Q: What does DFT-PBE give for InGaAl4N6 [P3m1] (-0.75% biaxial strain in the (0001) plane)?
A: The hole effective mass (harmonic mean over directions) is 0.762 mₑ.

Q: What does MACE-MPA-0 (machine-learned potential) give for Sr2KAsCl2 [No. 187]?
A: The formation energy per atom is -1.75 eV/atom.

Measurements on TiBaO3 (P4mm) find a highest zone-centre phonon of 515 cm⁻¹ (single crystal, Raman).
Task: estimate the DFT-PBE result for cubic perovskite TiBaO3 (remark: without LO-TO splitting).
Answer: ω_max(Γ) 452 cm⁻¹

Experimentally, unstrained SnO2 (rutile, P42/mnm) has a shear modulus of 101.8 GPa.
Q: What does DFT-PBE give for SnO2 [No. 136] (with the lattice vectors of PbO2)?
A: The Hill-averaged shear modulus G_H is 53.52 GPa, the modulus of elasticity (Hill average) is 123.4 GPa, the single-crystal elastic constant C11 is 89.23 GPa, the single-crystal elastic constant C12 is 15.36 GPa, the single-crystal elastic constant C13 is 49.96 GPa and the single-crystal elastic constant C33 is 187.5 GPa.

Q: What does MACE-MPA-0 (machine-learned potential) give for TaNb3O8 [Pmmm]?
A: The formation energy per atom is -2.64 eV/atom.

As measured, unstrained AlAg (R-3m) has a volume of 17.18 Å³/atom (diffraction).
Q: What does DFT-PBEsol give for AlAg [No. 187] (biaxial ε_∥ = +1%, (0001) plane)?
A: The V/N is 16.3 Å³ per atom.

Task: estimate the RPBE result for Hf2Ta3CrC6 [Cm] (remark: doubtful: it includes the strain energy of another functional's geometry).
Answer: formation energy per atom -0.60 eV/atom

Task: estimate the DFT (r2SCAN) result for Ta2NbPC2 [Pm] (on the lattice of Ta2NbPN2).
Answer: density of states within about 0.2 eV of the Fermi energy 0.540 states/eV per atom

Q: What does DFT-PBEsol give for VNiAs2 [No. 31] (uniaxial strain ε = +0.8% along [100])?
A: The longest Ni bond length in the first coordination shell is 2.932 angstrom and the average transverse strain is -0.244 %.

Task: estimate the DFT (LDA) result for PtZrS4 [No. 10].
Answer: V/N 18.8 Å³ per atom

As measured, unstrained Si (phase not stated) has a smallest direct gap of 3.4 eV (4.2 K, at the Γ point).
Task: estimate the DFT-PBEsol result for hexagonal diamond Si [P63/mmc] (+1.2% biaxial strain in the (0001) plane).
Answer: calculated E_g^dir 0.755 eV

Q: What does DFT-PBEsol give for Si7C [No. 156]?
A: The V/N is 17.5 Å³ per atom.

Task: estimate the DFT-PBE result for HgPd5 [No. 156] (biaxial ε_∥ = +0.5%, (11-20) plane).
Answer: lattice strain Δd/d_0 of the (11-20) planes -0.661 %

Task: estimate the optB88-vdW result for Li3As [No. 139] (with the lattice vectors of Li3Sb).
Answer: min. optical phonon freq. at Γ (imag. as negative) 80.29 cm⁻¹

Q: What does DFT-PBEsol give for RhBaSrO4 [No. 107] (biaxial ε_∥ = -1.2%, (001) plane)?
A: The V/N is 14.0 Å³ per atom.

Task: estimate the PBE0@PBE result for Zn2Cs2Cl3Br3 [No. 187] (biaxial ε_∥ = +1.2%, (10-10) plane).
Answer: calculated VBM–CBM gap 5.44 eV

Q: What does DFT-PBEsol give for Ti2SnBaO6 [No. 123]?
A: The min. optical phonon freq. at Γ (imag. as negative) is -162.2 cm⁻¹, the direction-averaged optical dielectric constant is 7.808 and the direction-averaged n(0) is 2.794.

Q: What does PET-OMat-S (machine-learned potential) give for InGaNAs [R3m]?
A: The V/N is 19.7 Å³ per atom.

Task: estimate the WC result for a 2D sheet of InSbSeTe2 (+6% in-plane biaxial strain) (remark: doubtful).
Answer: EA 5.21 eV

Task: estimate the DFT-PBEsol result for NbAlBa2O6 [No. 225].
Answer: transverse acoustic velocity v_T in polycrystalline form 4.010 km s⁻¹ and Debye temperature Θ_D from the average sound velocity 569.4 K

Task: estimate the DFT-PBE result for cotunnite (PbCl2) (biaxial ε_∥ = +1.2%, (010) plane).
Answer: CBM effective mass 1.10 mₑ

Measurements on Mg3P2 (Pn-3m) find a volume of 20.75 Å³/atom (diffraction).
Q: What does SevenNet-0 (machine-learned potential) give for Mg3P2 [No. 224]?
A: The V/N is 22.1 Å³ per atom.

Task: estimate the DFT-PBEsol result for AlBaSiH [No. 156].
Answer: formation energy per atom -0.47 eV/atom

Task: estimate the PBE+D3(BJ) result for Ta2ZrHfS8 [No. 10].
Answer: density 6.156 g/cc, average nearest-neighbour interatomic distance 2.502 angstrom, a-axis length 6.008 angstrom, unit-cell parameter b 3.470 angstrom, c-axis lattice parameter 11.49 angstrom and β (conventional cell) 90.02 °